r²SCAN+rVV10 predicts that C10H4F2I2N2 (space group C2/c) has a mean C Bader volume of 9.8 Å³, a mean H Bader volume of 7.0 Å³, a mean N Bader volume of 15.8 Å³, a mean I Bader volume of 45.0 Å³ and a mean F Bader volume of 15.0 Å³.

r²SCAN predicts that Mg14CaSb (space group No. 38) has a plasma frequency ω_p of 4.13 eV, a v_F,rms of 6.24 ×10⁵ m/s, a resistivity–mean free path product (ρλ) of 19.6 ×10⁻¹⁶ Ω m², a smallest intraband plasma frequency of 3.78 eV, a largest principal value of ω_p of 4.31 eV and a ρλ product along the best axis of 18.1 ×10⁻¹⁶ Ω m².

r²SCAN+U predicts that Mn3O2F4 (space group No. 31) has a spin splitting between the valence band edges of 1.71 eV and an onset of opposite-spin states above the bottom of the conduction band of 2.75 eV.

r²SCAN gives Cu2Rh3Sb (space group No. 164) a mean atomic volume of 14.0 Å³ per atom.

r²SCAN gives AlRuCoHf (space group No. 216) a calculated band gap in the presence of spin-orbit coupling of 0.00 eV.

r²SCAN gives Sr2ZnTeS5 (space group Cmc21) a first-order pressure coefficient of the electronic gap of 5.0 meV/GPa, a calculated ∂E_g/∂(ln V) of -0.20 eV, a calculated hydrostatic deformation potential of the lowest direct gap (dE/d ln V) of 1.18 eV and a bulk modulus of 39.7 GPa.

r²SCAN predicts that Cu2O (space group No. 11) has a mean atomic volume of 12.5 Å³ per atom. Experimentally, Cu2O (Pn-3m) has a volume of 12.96 Å³/atom (diffraction).

r²SCAN gives CaLuO4B (space group No. 62) a first-neighbor distance r(B–O) of 1.38 angstrom, a first-neighbor distance r(Lu–O) of 2.16 angstrom and a first-neighbor distance r(Ca–O) of 2.23 angstrom.

r²SCAN predicts that Sn2PdNiSr (space group No. 119) has a mean Sr Bader volume of 19.9 Å³, a mean Ni Bader volume of 18.3 Å³, a mean Pd Bader volume of 23.2 Å³ and a mean Sn Bader volume of 26.4 Å³.

r²SCAN predicts that GaRh5La2B2 (space group No. 127) has a wavelength of the reflectance dip of 740 nm and a dip reflectivity R_dip of 42 %.

r²SCAN gives LiNa2As (space group No. 194) an EFG tensor eigenvalue V_zz for Na of -0.39 ×10²¹ V/m², an electric field gradient asymmetry η at the sodium nucleus of 0.00, an absolute value of eQV_zz/h at the sodium nucleus of 0.988 MHz, a position of the highest-frequency peak in the sodium NQR spectrum of 0.494 MHz, an EFG tensor eigenvalue V_zz for Li of 0.28 ×10²¹ V/m² and an electric field gradient asymmetry η at the lithium nucleus of 0.00.

r²SCAN+rVV10 predicts that Y8Ge3AsTe4 (space group No. 166) has a Te 5p PDOS at E_F (states/eV/Te atom) of 0.040.

GW (G0W0@r²SCAN) gives SiTe (space group No. 36) a calculated smallest direct gap of 1.35 eV, a quasiparticle weight at the valence band maximum of 0.76, a CBM quasiparticle weight Z of 0.77, a calculated band gap in the presence of spin-orbit coupling of 1.13 eV and a calculated direct band gap with SOC of 1.32 eV. In experiments on SiTe (amorphous), the optical gap is 1.24 eV (mobility edge to mobility edge transition, pump-probe reflectivity).

r²SCAN predicts that Ga2YBa3O8 (space group No. 12) has an electron DOS effective mass of 3.3 m_0, an effective density of states for electrons at T = 300 K of 1.5e+20 cm⁻³, a CB1–CB2 separation within the CBM spin channel of 3.60 eV, an energy of the opposite-spin conduction band minimum above the CBM of 2.91 eV, a m_h* of 3.3 m_0 and a m_dh* of 4.9 m_0.

r²SCAN+U predicts that Ag2CuPtO4 (space group P2/m) has a mean Ag Bader volume of 19.6 Å³, a mean Cu Bader volume of 11.0 Å³, a mean Pt Bader volume of 12.1 Å³ and a mean O Bader volume of 10.7 Å³.

r²SCAN gives CaNiBN (space group P4/nmm) an ε_2^inter(3 eV) of 8.2 and an ε_2^inter(5 eV) of 4.2.

r²SCAN predicts that Al2O3 (space group No. 33) has a Bader partial charge averaged over Al sites of 2.58 e and a Bader partial charge averaged over O sites of -1.72 e.

r²SCAN shifted to the HSE06 gap gives FeSbSe (space group P21/c) a long-wavelength limit of the optical refractive index n_∞ of 4.33, a high-frequency dielectric constant of 18.8, a real refractive index (589 nm) of 5.35, a long-wavelength Δn of 0.076, a refractive-index anisotropy at 589 nm of 0.721 and a photon energy at which the direct absorption coefficient reaches 1 μm⁻¹ of 1.48 eV.

r²SCAN gives Ti3Au4Zn2 (space group C2/m) a magnetic moment per atom of 0.00 μB/atom.

r²SCAN gives La2Ir4BiSb3 (space group P-4m2) a calculated band-gap energy of 0.00 eV.

r²SCAN+U gives Mn9P8O32 (space group No. 2) an energy above the convex hull of 62 meV/atom and a theoretical density of 3.30 g/cc.

r²SCAN+rVV10 predicts that C2H6KN4O4P (space group No. 43) has an electron DOS effective mass of 17 m_0, an effective density of states for electrons at T = 300 K of 1.8e+21 cm⁻³, an E_CB2 − E_CB1 of 0.00 eV, a m_h* of 18 m_0, a m_dh* of 15 m_0 and an effective valence band density of states (300 K) of 1.5e+21 cm⁻³.

r²SCAN predicts that PdHgCuO4 (space group No. 74) has a magnetic moment per atom of 0.00 μB/atom.

r²SCAN+U+rVV10 predicts that MnNaRbBr4 (space group No. 11) has an occupation n_4p per Rb atom of 6.0, an occupied Rb 4p band centre relative to the VBM of -9.70 eV, an occupation n_3d per Mn atom of 5.2, an occupied Mn 3d band centre relative to the VBM of -2.97 eV, an occupation n_4p per Br atom of 5.7 and an occupied Br 4p band centre relative to the VBM of -1.67 eV.